Simulation summary

α-cristobalite SiO2 in P41212, (001) surface, 7.0 Å film / PBE+D3 / computed smallest direct gap: 3.970 eV [observed: bulk SiO2 (P42/mnm): optical gap = 8.75 eV (single crystal, 290 K, optical absorption threshold)]
ordered In0.75Ga0.25Se0.75S0.25 in Pm, 2D sheet, 3 ML / PBE0@PBE / computed smallest direct gap: 2.107 eV
tetragonal PbTiO3 in P4mm, Bi substituting for Ti, 1 in 6 / PET-OMat-S+D3(BJ) (machine-learned potential) / substitution energy: 7.02 eV
ordered Sn0.5Ge0.5Sb2Te4 in Cm, 2D sheet, 1L / PBE+D3 (remark: doubtful) / ionization potential: 4.93 eV
lithium iodide, film, in (001) orientation,, roughly 15 Å in thickness, outermost Li sites occupied by Ag / PBEsol / electron affinity: 4.18 eV
(100)-oriented titanium monosilicide surface in Cmmm, 3.6 Å slab / RPBE / computed band gap: 0.00 eV [observed: bulk TiSi (Pnma): band gap = 0 eV (metallic, no gap)]
SnGe9 in Cm / AM05 / density of states within about 0.4 eV of the Fermi level: 0.058 states/eV per atom
GeSe4Tl2Zn in I-42m / PET-OMAD-S (machine-learned potential) / elastic constant C44: 11.39 GPa
zinc chromite in I41/amd, fluorine substitutional on oxygen (F_O), 1/16 substitution / PBE / substitution energy: 1.16 eV
HfSnSe4 in P2/m, sheet, 3 layers / r2SCAN+D3(BJ) / mean distance to the nearest neighbour: 2.676 Å / height between the outermost atoms: 15.64 Å / mean spacing of the layers: 6.253 Å
4H-Ag in P63/mmc / PBEsol / density of states within about 0.2 eV of the Fermi level: 0.272 states/eV per atom / mean Fermi velocity: 13.62 10⁵ m/s
Mo3S5Se3Ta in P3m1 / rev-vdW-DF2 / energy of formation: -0.93 eV per atom
(11-20)-oriented ordered Hg0.5Zn0.5S surface in P3m1, 7.9 Å slab / HSE06@PBE / computed smallest direct gap: 2.513 eV
(010)-oriented C3N3NbTa5 surface in Amm2, 9.1 Å slab / r2SCAN / computed band gap: 0.00 eV
GeS2Sb2Te2 in R3m, 2D sheet, 1L / LDA (remark: doubtful) / ionization potential: 6.30 eV
CaF2 in Fm-3m, neutral F interstitial, 24-atom cell, Ca-rich / LDA / defect formation energy: 7.21 eV